{"formula": "Bi2Si3O9", "sg": "P63/m, hexagonal", "case": "iridium atom occupying a bismuth lattice site, 1 out of 4", "xc": "PBEsol", "calculated widest gap near the Fermi level [eV]": 1.397, "calculated gap between filled and empty levels [eV]": 1.397}
{"formula": "VAgRb2Se4", "sg": "Fddd, orthorhombic", "xc": "HSE06", "calculated widest gap near the Fermi level [eV]": 2.027, "calculated gap between filled and empty levels [eV]": 2.027}
{"formula": "tetragonal WBaO4", "case": "hafnium atom occupying a tungsten lattice site, 1 out of 4", "xc": "DD-RSH-CAM", "remark": "doubtful", "calculated widest gap near the Fermi level [eV]": 4.038}
{"formula": "GaS", "sg": "R-3m, rhombohedral", "experiment": "GaS (3-layer polytype, R-3m): band gap 2.55 eV (film, room-temperature photoluminescence)", "xc": "DD-r2SCANH", "calculated widest gap near the Fermi level [eV]": 2.883, "calculated gap between filled and empty levels [eV]": 2.883}
{"formula": "zincblende MgSe", "experiment": "band gap 4.05 eV (zinc blende, 300 K)", "xc": "MS-B86bl", "calculated widest gap near the Fermi level [eV]": 3.368, "calculated gap between filled and empty levels [eV]": 3.368}
{"formula": "AlCaLiN2", "sg": "P21/c, monoclinic", "case": "silver atom occupying a calcium lattice site, 1 out of 8", "xc": "r2SCAN+D3(BJ)-ATM", "calculated widest gap near the Fermi level [eV]": 2.661, "calculated gap between filled and empty levels [eV]": 0.148}
{"formula": "Al4GaAsSb4", "sg": "R3m, rhombohedral", "case": "phosphorus atom occupying an antimony lattice site (site 3 of 4), 1 out of 28", "xc": "HSE06", "calculated widest gap near the Fermi level [eV]": 0.530, "calculated gap between filled and empty levels [eV]": 0.530}
{"formula": "Cu2ThBa2S5", "sg": "C2/m, monoclinic", "case": "manganese atom occupying a copper lattice site, 1 out of 6", "experiment": "undoped Cu2ThBa2S5 (C2/m): band gap 1.86 eV (single crystal, single-crystal optical measurement)", "xc": "HSE06", "calculated widest gap near the Fermi level [eV]": 1.274, "calculated gap between filled and empty levels [eV]": 0.276, "net spin moment of the cell [μB]": 4, "largest spin moment on one atom [μB]": 4.202}
{"formula": "Y2SrF8", "sg": "P4/mmm, tetragonal", "case": "sulfur atom occupying a fluorine lattice site, 1 out of 24", "xc": "PBEsol", "calculated widest gap near the Fermi level [eV]": 3.945, "calculated gap between filled and empty levels [eV]": 0.737}
{"formula": "TiCu2Ag2S4", "sg": "I-42m, tetragonal", "case": "selenium atom occupying a sulfur lattice site, 1 out of 16", "xc": "HSE06", "calculated widest gap near the Fermi level [eV]": 2.450, "calculated gap between filled and empty levels [eV]": 2.450}
{"formula": "Al7PAs6", "sg": "Cm, monoclinic", "case": "antimony atom occupying a phosphorus lattice site, 1 out of 5", "xc": "DD-r2SCANH+SOC", "calculated widest gap near the Fermi level [eV]": 2.263, "calculated gap between filled and empty levels [eV]": 2.263}
{"formula": "NiK2F6", "sg": "Fm-3m, cubic", "case": "neutral vacancy on the fluorine sublattice, supercell of 36 atoms", "xc": "HSE06", "calculated widest gap near the Fermi level [eV]": 3.472, "calculated gap between filled and empty levels [eV]": 3.472, "net spin moment of the cell [μB]": 1, "largest spin moment on one atom [μB]": 0.831}
{"formula": "Al5As4Sb", "sg": "Cm, monoclinic", "case": "neutral vacancy on the antimony sublattice, supercell of 50 atoms", "xc": "PBEsol", "remark": "doubtful", "calculated widest gap near the Fermi level [eV]": 0.360}
{"formula": "Y4CaSrS8", "sg": "R3m, rhombohedral", "case": "neutral vacancy on the sulfur sublattice (next to 1 Ca, 1 Sr and 2 Y), supercell of 28 atoms", "xc": "r2SCAN", "calculated widest gap near the Fermi level [eV]": 2.262, "calculated gap between filled and empty levels [eV]": 0.383}
{"formula": "Bi3Te2Se", "sg": "P-3m1, trigonal", "case": "neutral vacancy on the tellurium sublattice (site 2 of 2), supercell of 36 atoms", "xc": "B1WC", "remark": "doubtful", "calculated widest gap near the Fermi level [eV]": 0.421, "calculated gap between filled and empty levels [eV]": 0.421}
{"formula": "ZnCu2GeTe4", "sg": "I-4, tetragonal", "case": "gallium atom occupying a zinc lattice site, 1 out of 4", "xc": "HSE06", "calculated widest gap near the Fermi level [eV]": 0.344, "calculated gap between filled and empty levels [eV]": 0.000}